Calculated properties

crystal, space group, case, experiment, theory, volume [A^3/atom]
Ti2AgAl8, "P4/mmm, tetragonal", -, -, WC, 16.5
HgTe, P42/mnm, -, HgTe (F-43m): volume 33.70 Å³/atom (diffraction), r2SCAN, 37.6
BaAl2Cd2, "I4/mmm, tetragonal", -, -, LDA, 24.0
MgYAu2, "Fm-3m, cubic", -, -, HSE06, 20.7
Mg2GeSiN4, I-4, -, -, LDA, 10.9
zinc-blende cadmium(II) sulfide, "F-43m, cubic", -, volume 24.81 Å³/atom (diffraction), PET-OMAD-S (machine-learned potential), 24.7
NaTlSe2, "P-6m2, hexagonal", -, -, PET-OMAD-S (machine-learned potential), 28.3
Sr2CuO4, I4/mmm, at 8 GPa, -, PBEsol, 12.1